Calculated properties

compound & space group & case & measured & functional & result \\
\hline
A15 V3Sn & Pm-3n & - & - & vdW-DF2 & net moment 0.00 μB per atom \\
Ag₂RbSbS₄ & No. 154 & geometry: r2SCAN-rVV10 & - & HISS & calculated least direct gap 2.37 eV \\
Au₃Y & No. 59 & - & - & HSE06+D3 & lattice constant a 4.920 Å; lattice constant b 6.042 Å; lattice constant c 5.043 Å \\
bcc metallic lithium & - & - & a = 3.509 Å (bcc, 293 K) & PBE0 & lattice constant a 3.459 Å \\
InZr₂C MAX phase & No. 194 & - & - & optB86b-vdW & isotropic shear modulus 86.0 GPa; isotropic Young's modulus 210 GPa; isotropic Poisson's ratio 0.220; elastic constant C11 259 GPa; elastic constant C12 66.2 GPa; elastic constant C13 63.2 GPa \\
Nb (columbium) & - & - & volume = 18.56 Å³/atom (diffraction) & revTPSS & volume 17.7 Å³ per atom \\
ZrS3 & P21/m & - & optical gap = 2.08 eV (ZrSe3 type, single crystal, indirect exciton gap, E perpendicular to b, optical absorption) & HSE06+D3 & calculated band gap 1.88 eV \\
Sc3CrO6 & R-3 & - & - & revPBE & highest phonon at Γ with LO-TO splitting 681 cm⁻¹ \\
NbI5 & P-1 & - & NbI5 (phase not stated): band gap = 1.0 eV & PBE+D3 & calculated band gap 0.62 eV \\
YbFe2O4 & R-3m & - & - & r²SCAN & spin moment of Yb 0.73 μB; spin moment of Fe 3.58 μB; spin moment of O 0.16 μB \\
A15 IrTi₃ & - & - & a = 5.009 Å (A15) & vdW-DF3-opt2 & lattice constant a 4.975 Å \\
delta-caesium tin iodide & - & - & a = 10.35, b = 4.763, c = 17.684 Å (300 K, diffraction, on the paper's own axes) & SCAN & lattice constant a 10.532 Å; lattice constant b 4.758 Å; lattice constant c 17.911 Å \\